DFT results

When In2NP (space group P-3m1, #164) is calculated with TPSS, the density of states within about 0.2 eV of the Fermi energy is 0.386 states/eV per atom and the mean Fermi speed is 6.889 10⁵ m/s. When Na2CuInP2 (space group P-4m2, #115) is calculated with MS2, the V/N is 19 A^3/atom. We ran PBE+D3(BJ) on K2AuF5 (space group Cmcm, #63) (remark: doubtful) and found that its electron band mass is 6.30 mₑ. We ran DFT (PBE) on HfGe2TiO8 (space group Cmmm) and found that its V/N is 11 A^3/atom. We ran HSE06@PBE on ordered Al0.5Ga0.5BN2 (space group Amm2, #38) (ε_[001] = -1%, uniaxial) and found that its calculated minimum direct band gap is 4.499 eV. In experiments on BaTiO3 (Pm-3m), the band gap is 3.41 eV (thermal gap from high-temperature equilibrium conductivity (above 600 C), conductivity minimum vs PO2). When cubic BaTiO3 (space group Pm-3m, #221) (relaxed from Pmmm) is calculated with PBE+U, the calculated Eg is 2.0 eV. Measurements on unstrained SrTiO3 (Pm-3m) find a volume of 11.91 Å³/atom (diffraction). When cubic SrTiO3 (space group Pm-3m, #221) (ε_[110] = -0.8%, uniaxial) is calculated with PET-MAD-S 1.6 (machine-learned potential), the V/N is 12 A^3/atom. When Zr5Te2Se2 (space group C2/m, #12) is calculated with MACE-MPA-0 (machine-learned potential) (remark: without LO-TO splitting), the highest optical phonon frequency at Γ is 191 cm-1.